DFT results

RS-DDH predicts that P substituting for O in FrSbO3 (space group R-3) (1 in 18) has a calculated largest energy gap near the Fermi level of 3.695 eV, a calculated occupied-unoccupied gap of 3.695 eV, a total spin magnetic moment of the cell of 1 μB and a largest atomic spin magnetic moment of 0.600 μB.

r2SCAN meta-GGA gives beryllium diphosphide (space group C2/c) a calculated largest energy gap near the Fermi level of 1.065 eV and a calculated occupied-unoccupied gap of 1.065 eV.

r2SCAN+D3(BJ)-ATM predicts that a neutral barium self-interstitial in Ba2AuP (space group R-3m) (calculated in a cell of 28 atoms) has a calculated largest energy gap near the Fermi level of 0.608 eV and a calculated occupied-unoccupied gap of 0.093 eV.

HSE06 hybrid DFT gives a silver substitutional on cadmium (site 2 of 6) in Cd3ZnS3Te (space group P1) (substituted fraction x = 1/12) (remark: doubtful) a calculated largest energy gap near the Fermi level of 1.091 eV.

HSE06 hybrid DFT predicts that a selenium substitutional on nitrogen (site 1 of 2) in α-strontium carbodiimide (substituted fraction x = 1/16) has a calculated largest energy gap near the Fermi level of 2.184 eV, a calculated occupied-unoccupied gap of 2.184 eV, a total spin magnetic moment of the cell of 1 μB and a largest atomic spin magnetic moment of 0.138 μB.

r2SCAN meta-GGA gives a neutral hafnium vacancy defect in hafnium germanate (space group P2_12_12) (calculated in a cell of 24 atoms) (remark: doubtful: a missing or small moment may come from starting with too little spin, or none) a calculated largest energy gap near the Fermi level of 4.231 eV and a calculated occupied-unoccupied gap of 0.000 eV.

TASK gives β-germanium(IV) nitride a calculated largest energy gap near the Fermi level of 3.480 eV and a calculated occupied-unoccupied gap of 3.480 eV.

r2SCAN+rVV10 predicts that a neutral nitrogen self-interstitial in Ga3AlN3P (space group Pm) (calculated in a cell of 32 atoms) has a calculated largest energy gap near the Fermi level of 0.356 eV and a calculated occupied-unoccupied gap of 0.000 eV.

HSE12 predicts that CdZn4Se4Te (space group Cm) has a calculated largest energy gap near the Fermi level of 0.941 eV and a calculated occupied-unoccupied gap of 0.941 eV.

HSE06 hybrid DFT gives a palladium substitutional on lutetium in fergusonite lutetium orthotantalate (space group C2/c) (substituted fraction x = 1/4) a calculated largest energy gap near the Fermi level of 2.256 eV, a calculated occupied-unoccupied gap of 2.256 eV, a total spin magnetic moment of the cell of 1 μB and a largest atomic spin magnetic moment of 0.626 μB.

DFT-LDA gives tetragonal strontium titanium oxide (space group I4/mcm) a calculated largest energy gap near the Fermi level of 1.789 eV and a calculated occupied-unoccupied gap of 1.789 eV. When SrTiO3 (I4/mcm) is measured, the band gap is 3.22 eV (perovskite, single crystal, 8 K, photoluminescence).

HSE06 hybrid DFT gives a silicon substitutional on gallium (site 1 of 2) in Ga2AlAs3 (space group C222_1) (substituted fraction x = 1/8) a calculated largest energy gap near the Fermi level of 1.393 eV and a calculated occupied-unoccupied gap of 0.000 eV.

HSE06 hybrid DFT predicts that Ga6Al2P5Sb3 (space group R3m) has a calculated largest energy gap near the Fermi level of 0.421 eV and a calculated occupied-unoccupied gap of 0.421 eV.

HSE06 hybrid DFT gives a tin substitutional on gallium (site 3 of 4) in InGa4P4As (space group Imm2) (substituted fraction x = 1/12) a calculated largest energy gap near the Fermi level of 1.476 eV and a calculated occupied-unoccupied gap of 0.000 eV.

DD-r2SCANH predicts that a neutral tin vacancy defect (site 1 of 2) in HfZrSn2S8 (space group I-4m2) (calculated in a cell of 24 atoms) has a calculated largest energy gap near the Fermi level of 0.990 eV and a calculated occupied-unoccupied gap of 0.990 eV.

HSE06 hybrid DFT predicts that a cesium substitutional on potassium in K2Pb2Ge2O7 (space group P-3) (substituted fraction x = 1/6) has a calculated largest energy gap near the Fermi level of 4.271 eV and a calculated occupied-unoccupied gap of 4.271 eV.